DFT results

crystal, space group, system, expt., method, remark, magnetic moment per atom [Bohr magnetons per atom]
thortveitite-type copper(II) pyrophosphate, -, -, -, r²SCAN, -, 0.2
barium calcium vanadium oxide BaCaVO4, I4mm, "(100) biaxial strain, ε = -3%", -, PBE, -, 0.1
Fe-Co-Pt-Ni compound Fe2CoPt5Ni2, P4mm, -, -, PBE, -, 1.1
Fe-Ir-Sn compound FeIr3Sn4, R3, "(0001) biaxial strain, ε = +0.8%", -, PBEsol, not the ground state, 0.2
Fe-Co-Ni compound FeCo2Ni, P-6m2, -, -, r²SCAN, -, 1.7
lithium cobalt manganese oxide Li2CoMn3O8, R3m, "(0001) biaxial strain, ε = +1%", -, HSEsol, -, 0.4
BaSrNiWO6, F-43m, under uniaxial strain of +1.6% in the [001] direction, -, PBEsol, -, 0.2
Fe-Co-Pt-Ni compound FeCoPtNi, Pmmm, -, "Fe0.25Co0.25Ni0.25Pt0.25 (alloy, Fm-3m): saturation moment per atom 1.464 μB (magnetization isotherm at 50 K)", PBE, -, 1.4